Computed values

Crystal	Symmetry	Case	Functional	Cell volume per atom [Å³ per atom]	observed
D022 titanium trialuminide	I4/mmm	-	PBE	15.9	-
cuprous oxide	Pn-3m	+0.5% (001) biaxial strain	PET-OMAD-S (machine-learned potential)	12.6	unstrained Cu2O (Pn-3m): volume = 12.97 Å³/atom (diffraction)